Computed values

monoclinic Lu$_{2}$TiO$_{5}$ (space group C2/c) | r2SCAN | average volume per atom 12.5 Å³/atom
rhombohedral ZrCo$_{2}$Be (space group R-3m) | PBE | average volume per atom 13.3 Å³/atom
CaFeO2Cl (space group C2/m) | PBE | average volume per atom 16.5 Å³/atom [measured: volume = 16.21 Å³/atom (diffraction)]
tetragonal Ca$_{3}$H$_{4}$Te (space group P4/mmm) | r2SCAN | average volume per atom 16.9 Å³/atom